First-principles data

rev-vdW-DF2 gives AgCuS (Ima2) a median energy of the optical transitions of 3.327 eV.
Measurements on FeCo2Ga (Fm-3m) find a volume of 11.80 Å³/atom (diffraction). GGA-PBEsol gives full-Heusler FeCo2Ga a volume of 11.3 Å³/atom.
r²SCAN+D4 predicts that C11H13ClN2O (#2) (uniaxially strained by +1.5% along [100], zero transverse strain) (remark: doubtful) has a mean electron mass of 4.94 m_e.
B3PW91 gives K2Au2TiSe4 (#21) an onset of strong absorption (10 per μm) of 2.860 eV, a reflectance at 589 nm of 21.66 %, a refractive index at 589 nm of 2.741, an extinction coefficient at 589 nm of 0.000, a refractive index at 193 nm of 2.063 and an extinction coefficient at 193 nm of 1.226.
As measured, TiS2 (C2/m) at ambient pressure has a volume of 39.12 Å³/atom (diffraction). BEEF-vdW predicts that TiS2 (#166) (P = 4 GPa) has a volume of 19.6 Å³/atom.
r²SCAN+rVV10 gives SnC6Si (#38) a lattice constant a of 2.528 Å, a lattice constant b of 7.314 Å, a lattice constant c of 13.60 Å, a density of 2.891 g/cm³, a mean distance to the nearest neighbour of 1.542 Å and a shortest distance from Sn to its first shell of neighbours of 2.214 Å.
DFT-LDA predicts that InAl7P2As6 (#6) has a computed band gap of 1.34 eV.
GGA-PBEsol predicts that ZrTiIr4Cu2 (#123) (P = 8 GPa) has a volume of 13.7 Å³/atom.